Calculated properties

1. SiSe$_{2}$ (P$\bar{3}$m1): rev-vdW-DF2 E$_{f}$ -0.33 eV/atom [measured: SiSe2 (Ibam): formation enthalpy -180 kJ/mol (298 K, thermochemical tables)]
2. Sr$_{2}$Pt$_{3}$LiBi$_{4}$ (P$\bar{4}$m2): r2SCAN+SOC E$_{f}$ -0.59 eV/atom
3. AgNi$_{6}$Au (P4/mmm): SOGGA (remark: doubtful: it includes the strain energy of another functional's geometry) E$_{f}$ 0.15 eV/atom
4. ZrTa$_{2}$SiC$_{4}$ (R3m): HSE06 (remark: doubtful: it includes the strain energy of another functional's geometry) E$_{f}$ -0.39 eV/atom
5. TaPt6Ga (Amm2): PBEsol E$_{f}$ -0.62 eV/atom
6. PbIBr$_{2}$ (C2/m): r2SCAN+D3(BJ) E$_{f}$ -0.64 eV/atom
7. Ti3NbAl8 (Cm): PET-OMat-S (machine-learned potential) E$_{f}$ -0.42 eV/atom
8. Cu4Ge (P4/nbm): r2SCAN+SOC E$_{f}$ 0.16 eV/atom
9. C16H28AgN2O2 (C2/c): HSE06+D3(BJ) (remark: doubtful: it includes the strain energy of another functional's geometry) E$_{f}$ -0.15 eV/atom
10. AgZnIn2 (R-3m): HSE06 E$_{f}$ 0.02 eV/atom
11. Ba2Ag2ZrSe4S (Cm): MS0 E$_{f}$ -1.38 eV/atom
12. BaZnHgGa$_{2}$ (Imm2): LDA E$_{f}$ -0.46 eV/atom
13. Mo3VTe8 (Pmm2): rVV10 E$_{f}$ -0.18 eV/atom
14. CdSn$_{4}$S$_{5}$ (I4/mmm): r2SCAN E$_{f}$ -0.46 eV/atom
15. Ce$_{2}$PdPt$_{5}$Al$_{4}$ (Cmmm): PBEsol E$_{f}$ -0.97 eV/atom
16. Ir$_{2}$CoAl$_{4}$ (P4/mmm): MACE-MPA-0 (machine-learned potential) E$_{f}$ -0.78 eV/atom